| Compound | Symmetry | System | Theory | Remark | Result | experimental value |
|---|---|---|---|---|---|---|
| manganese(II) telluride (MnTe) | P-3m1 | neutral native tellurium interstitial (Te_{i}), calculated in a cell of 36 atoms | PBE | - | density of states within about 0.4 eV of the Fermi level 0.552 states/eV per atom; spin polarisation near the Fermi level -3.27 %; net spin moment of the cell 1.185 μB; largest spin moment on one atom 3.757 μB | - |
| Ti2N2O | Cmc21 | - | HSE06 | - | calculated smallest direct gap 3.287 eV | - |
| ordered GeS0.5Se0.5 | - | neutral germanium-on-sulfur antisite (Ge_{S}) in a sheet, calculated in a cell of 36 atoms | LDA | - | work function 4.64 eV | - |
| ordered AlTe0.5S0.5 | - | nanosheet | LDA | - | calculated band gap 1.20 eV | - |
| (101)-oriented CuAl2-type RhZr2 surface | - | 10.5 Å slab | MACE-MPA-0 (machine-learned potential) | - | surface energy 1.65 J/m2 | - |
| wurtzite lithium iodide | - | selenium substituting for iodine (Se_{I}), substituted fraction x = 1/18 | PBEsol | - | net spin moment of the cell 1 μB; largest spin moment on one atom 0.308 μB | - |
| In2SeS | R3m | sheet, 1 layer | HSE06 | doubtful | electron affinity 4.19 eV | - |
| ordered Hf0.5Zr0.5S3 | Pm | nanosheet, 2 ML | PBE+D3(BJ) | doubtful | electron affinity 5.03 eV | - |
| Si5C | - | (11-20) surface slab, ~7 Å slab cut parallel to the {110} planes of the cubic parent structure | PBE | - | work function 4.86 eV | - |
| gray tin (tin) | - | - | r2SCAN | - | Poisson's ratio (Hill average) 0.256; longitudinal speed of sound in a polycrystal 3.701 km/s; transverse speed of sound in a polycrystal 2.120 km/s; elastic Debye temperature 213.6 K | Debye temperature = 210 K (gray); Sn (I41/amd): longitudinal speed of sound = 3.32 km/s (polycrystal, 295 K), transverse speed of sound = 1.67 km/s (298 K); Sn (tetragonal, I41/amd): Poisson's ratio = 0.33 (298 K) |
| Sc3In2N5 | Immm | - | PET-OMat-S (machine-learned potential) | - | volume 12.1 Å³/atom | - |
| BiSbSeTe2 | R3m | nanosheet, 1-layer | PBE+D3(BJ) | doubtful | electron affinity 4.66 eV | - |
| (11-20)-oriented HfCaO2F2 surface | R3m | 5.5 Å slab | HSE06@PBE | - | ionization energy 8.42 eV | - |
| Ga2NP | P3m1 | - | PBEsol | - | lattice constant a 3.503 Å; lattice constant c 5.841 Å | - |
| ordered Sn0.5Ge0.5O2 | Pnc2 | - | r2SCAN | - | lattice constant a 5.007 Å; lattice constant b 4.558 Å; lattice constant c 5.541 Å | - |
| Cu6Hg3As4S12 | R3 | O substituting for S (site 4 of 4), 1 in 12 | PBEsol | - | lattice constant a 13.53 Å; lattice constant c 9.335 Å; mean distance from the doped site to its 4 nearest neighbours 2.348 Å; change in volume per atom -0.686 % | - |